Calculated properties

With HSE06, we obtain for m-lithium metazirconate a theoretical least direct gap of 5.60 eV, a theoretical band gap with spin-orbit coupling of 5.60 eV, a density of 4.20 g/cm³ and an energy above competing phases of 9 meV/atom. In the lab, Li2ZrO3 (C2/c) shows a smallest direct gap of 5.5 eV (powder, UV-vis diffuse reflectance) and a density of 4150 kg/m³ (298 K, theoretical density).
With r2SCAN+rVV10, we obtain for a (112) slab of LiZnGaAs2 (space group No. 115) (against: TiO2) (remark: about 0.5 eV less on a face of like energy) a semilocal ionisation energy of 4.30 eV and a semilocal electron affinity of 3.62 eV.
Calculations on Li4Ba3Cu2Ge2SiS12 (space group No. 5) with r²SCAN yield a volume of 22.3 Å³ per atom.
With HSE06, we obtain for RbScTe2 (space group No. 194) a theoretical least direct gap of 2.29 eV and a theoretical band gap with spin-orbit coupling of 1.30 eV.
With r²SCAN, we obtain for NaUVO6 (space group No. 14) a bulk modulus of 35 GPa.
With G0W0@r2SCAN, we obtain for BiScO4 (space group No. 109) a theoretical band gap by G0W0 of 1.54 eV.
With HSE06, we obtain for Mg9Ni6Ga4O21 (space group P1) (remark: the magnetic order is undecided) a largest atomic moment of 1.69 μB, a magnetisation of 0.00 T and a lead of parallel spins over the best other order of -21 meV per magnetic atom.
With r2SCANh, we obtain for Ca23PdSn4O32 (space group Cmmm) an energy of formation of -2.86 eV per atom.
Calculations on HfTa2Nb2W12Os2 (space group No. 12) with r²SCAN yield an energy of formation of -0.17 eV per atom.
With r2SCAN+rVV10, we obtain for Cs8Ga27As19 (space group No. 146) an energy of formation of -0.43 eV per atom.
With HSE06, we obtain for Y7ScO12 (space group No. 15) a volume of 14.4 Å³ per atom.
With r²SCAN, we obtain for NaMgBi (space group No. 189) a bulk modulus of 32 GPa.
With r2SCAN+rVV10, we obtain for Ca2TeSe (space group No. 187) a net moment of 0.00 μB per atom.
With HSE06, we obtain for K3Gd(BO3)2 (space group No. 62) a theoretical least direct gap of 5.18 eV and a theoretical band gap with spin-orbit coupling of 5.18 eV.
With r2SCAN+rVV10, we obtain for Sr4PdSe3 (space group Cmcm) a density of 4.85 g/cm³, an energy above competing phases of 29 meV/atom, a cohesive energy of 4.45 eV/atom and a states at Fermi level of 0.11 per eV per atom.
Calculations on GdIn10GaGe6Te36 (space group P1) with r2SCAN+rVV10 (remark: the magnetic order is undecided) yield a largest atomic moment of 7.03 μB, a magnetisation of 0.04 T and a lead of parallel spins over the best other order of 0.0 meV per magnetic atom.
With r²SCAN, we obtain for Li4Sr4Ga3AlN8 (space group No. 2) a net moment of 0.00 μB per atom.
Calculations on a (210) slab of michenerite (BiPdTe) with r²SCAN yield a work function of 4.60 eV.
Calculations on Li2Hg3Cd6SnTe4Se8 (space group No. 16) with r2SCAN+rVV10 yield a density of 5.96 g/cm³ and a cohesive energy of 2.59 eV/atom.
Calculations on TiMnSi4 (space group No. 22) with r²SCAN yield a shear modulus of 111 GPa and a Young's modulus of 261 GPa.
With r2SCAN+rVV10, we obtain for RuBi2 (space group No. 58) a density of 12.11 g/cm³, an energy above competing phases of 64 meV/atom, a cohesive energy of 3.87 eV/atom and a states at Fermi level of 0.07 per eV per atom.
Calculations on AcBN2 (space group R-3c) with r2SCAN+rVV10 yield a density of 7.82 g/cm³, an energy above competing phases of 43 meV/atom and a cohesive energy of 6.44 eV/atom.
Calculations on Sr4Ni3O10 (space group No. 64) with r²SCAN yield an energy of formation of -2.05 eV per atom.
With r²SCAN, we obtain for Li2CdSiSe4 (space group Pna21) a volume of 24.4 Å³ per atom.